DFT results

When BaCu2SnS4 (trigonal P31) is measured, the electronic permittivity is 4.8 (film, spectroscopic ellipsometry). At the DFT (r2SCAN) level, trigonal CBTS (#152) shows a r2SCAN-calculated ε_inf of 7.84.
According to PBE0, monoclinic Li2Si3B2O10 (#5) has a calculated E_gap of 8.87 eV.
At the hybrid DFT (HSE06) level, RbGaTe2 (I4/mcm) shows a calculated E_gap of 1.54 eV.
According to a learned potential, quasi-harmonic to first order, on a structure that the potential relaxed and DFT didn't, hexagonal Sc2NbSn2B4 (#187) has an α_c (300 K, MLIP) of 11.4 10⁻⁶/K.
According to r²SCAN+rVV10, trigonal ZrSnS4 (#164) has a lowest Γ-point optical vibrational wavenumber of 28 1/cm and a maximum phonon frequency ω_max at Γ (with NAC) of 360 1/cm.
When V2O5 (Pmmn) is measured, the volume is 12.91 Å³/atom (diffraction). At the DFT (r2SCAN) level, V2O5 (P4/n) shows an atomic volume of 12.6 A^3/atom.
At the DFT (r2SCAN) level, YMgAl (P-62m) shows a flat-surface absorptance averaged over the solar spectrum of 38 %, a plasmonic quality factor −ε_1/ε_2 at 532 nm of 0.57, a spectral reflectance at 532 nm of 65 % and a visible light transmittance of a film 10 nm thick of 20 %.
At the DFT (r2SCAN) level, tetragonal BaPd2BiSb (#129) shows a majority-minus-minority spin polarisation of the current of 0.0 %, a minimum plasma energy ħω_p over all directions of 1.73 eV, a largest principal value of the plasma frequency tensor of 4.57 eV, a resistivity–MFP product of 19.0 10⁻¹⁶ Ω m², a best-axis resistivity scaling figure of merit ρ_0 × λ of 13.8 10⁻¹⁶ Ω m² and a product of bulk resistivity and mean free path along the least favourable axis of 77.8 10⁻¹⁶ Ω m².
At the a learned potential, on a structure that the potential relaxed and DFT didn't level, LiPt2Be (P-6m2) shows a MLIP-relaxed volume (no DFT relaxation) of 12.72 A^3/atom, a formation energy from a machine-learning potential on its own relaxed structure without DFT relaxation of -0.526 eV/atom and a MLIP energy above competing phases (MLIP-relaxed structure, no DFT relaxation) of 152 meV/atom.
At the r²SCAN, averaged at 300 K level, rhombohedral ZnGa2GeO6 (#146) shows an average effective mass of holes of 3.36 m_0.
At the anisotropic Eliashberg theory in PBEsol level, MgAl3 (Pm-3m) shows a superconducting critical temperature T_c (anisotropic Migdal–Eliashberg) of 0.4 K.
At the DFT (r2SCAN) level, RbIrPbH6 (R3m) shows an atomic volume of 15.1 A^3/atom.
At the r²SCAN+rVV10 level, orthorhombic K2TiS3 (#44) shows a ΔE_f of -1.53 eV/atom.
According to DFT (r2SCAN), tetragonal CsInTe2 (#119) has a ΔE_f of -0.89 eV/atom.
According to DFT (r2SCAN), cubic LaAu5 (#216) has a frequency of the highest optical mode at q = 0 neglecting LO–TO splitting of 204 1/cm, a frequency of the lowest-lying optical mode of 33 1/cm and a ν(La) for oscillation in unison with its own images of 95 1/cm.
Experimentally, ZnSe2O5 (Pbcn) has a formation enthalpy of -888.3 kJ/mol, or -1.151 eV/atom (single crystal, 298.15 K, solution calorimetry). At the DFT (r2SCAN) level, orthorhombic zinc diselenite (#60) shows a ΔE_f of -1.02 eV/atom.
According to phonons alone in PBEsol, at 300 K, tetragonal HfTiOs2 (#123) has an electron mean free path λ (300 K) of 59.6 nm.
According to DFT (r2SCAN), rhombohedral KNi3HgS2 (#166) (remark: the magnetic order is undecided) has a largest site-resolved magnetic moment of 0.07 μ_B, a μ_0M_s of 0.00 T, an absolute DOS spin polarization at E_F of 0.0 % and a magnetic energy difference ΔE = E_other − E_FM (lowest-energy other order) of -0.8 meV per magnetic atom.
When MgMoO4 (C2/m) is measured, the formation enthalpy is -2.384 eV/atom (298 K). According to DFT (r2SCAN), wolframite-type MgMoO4 (P2/c) has a ΔE_f of -2.49 eV/atom.
According to DFT (PBE), rhombohedral Fe2Be3Zn (#166) has a largest site-resolved magnetic moment of 2.21 μ_B, a μ_0M_s of 0.80 T, an absolute DOS spin polarization at E_F of 34 % and a magnetic energy difference ΔE = E_other − E_FM (lowest-energy other order) of 77 meV per magnetic atom.
According to hybrid DFT (HSE06), Tl2HgGeTe4 (I-42m) has a calculated E_gap of 0.41 eV.
At the r²SCAN, of the electrons alone, at long wavelengths level, elpasolite Cs2KAlF6 shows an index of refraction of 1.480 and a double refraction of 0.000.
At the DFT (r2SCAN) level, tetragonal Na2LiVO4 (#82) shows a ΔE_f of -2.40 eV/atom.
At the DFT (r2SCAN) level, tetragonal IrBeAl (#129) shows a density ρ of 10.44 g/cc, an energy relative to competing phases of 200 meV/atom, a cohesive energy per atom of 5.47 eV/atom and a DOS at the Fermi level of 0.15 per eV per atom.
At the r²SCAN+rVV10 level, tetragonal KLi2BAs2 (#139) shows a calculated E_gap of 1.56 eV.
At the rev-vdW-DF2 level, CaInSbTe3 (C2/m) shows a ΔE_f of -0.67 eV/atom.
At the DFT (r2SCAN) level, triclinic Th4(B12O20)(PO4)4 (#2) shows a density ρ of 3.74 g/cc, an energy relative to competing phases of 56 meV/atom and a cohesive energy per atom of 6.66 eV/atom.
At the DFT (r2SCAN) level, tetragonal MgIrH4 (#123) (remark: the magnetic order is undecided) shows a magnetic moment per atom of 0.09 μB/atom.
At the DFT (PBE) level, orthorhombic SrPb2AcO6 (#44) shows an atomic volume of 16.4 A^3/atom.
At the DFT (r2SCAN) level, HfTiO4 (P2/c) shows a shear modulus of 67 GPa and a modulus of elasticity of 175 GPa.
According to hybrid DFT (HSE06), Rb2PtCl4 (P4/mmm) has a calculated smallest direct band-gap energy E_g,dir of 3.50 eV.
At the a learned potential level, tetragonal SrRh2Ga2 (#139) (pair: Ga Rh) shows a lowest antisite-pair formation energy from a machine-learning interatomic potential of 2.47 eV and a relative energy of the lowest alternative ordering in a small cell (MLIP) of 124 meV/atom.